First-principles data

CuLaO2 (P3m1) was studied in DFT-r2SCAN, where its volume equals 15.4 Å³/atom. In the lab, CuLaO2 (R-3m) shows a volume of 18.10 Å³/atom (diffraction).
Within DFT-r2SCAN, SmCo2Ge2 (I4/mmm) is found to have a volume of 16.3 Å³/atom.
Within DFT-r2SCAN, UNiSe3 (Pnma) is found to have a volume of 21.4 Å³/atom.
GeO (P2_12_12_1) was studied in DFT-r2SCAN, where its volume equals 15.5 Å³/atom.
CdAu2GeS4 (Pna21) was studied in DFT-r2SCAN, where its volume equals 24.3 Å³/atom.
Within DFT-r2SCAN, Hf3ZnN (Cmcm) is found to have a volume of 16.3 Å³/atom.
RbCO2N4 (C2/c) was studied in DFT-HSE06, where its volume equals 15.2 Å³/atom. When it is measured, the volume is 13.92 Å³/atom (153 K, diffraction).
Within DFT-r2SCAN, Zn2SiTe4 (Pnma) is found to have a volume of 30.9 Å³/atom.
Within DFT-r2SCAN, Mg2CaN2 (P-3m1) is found to have a volume of 13.1 Å³/atom.
Within DFT-r2SCAN, Zn10LaCa (P6/mmm) is found to have a volume of 17.5 Å³/atom.
Within HSE06+D3, BiSb3Se6 (R3m) is found to have a volume of 26.0 Å³/atom.
Ga4Co5Fe (P4/mmm) was studied in DFT-r2SCAN, where its volume equals 11.6 Å³/atom.
Y2GeTe4 (C2/m) was studied in r2SCAN+rVV10, where its volume equals 32.6 Å³/atom.
Mo (Im-3m) was studied in DFT-r2SCAN, where its volume equals 15.7 Å³/atom. As measured, it has a volume of 15.58 Å³/atom (diffraction).
Within DFT-r2SCAN, ScAsO3 (Pnma) is found to have a volume of 11.9 Å³/atom.
HfMoGe (Pnma) was studied in vdW-DF-cx, where its volume equals 16.8 Å³/atom.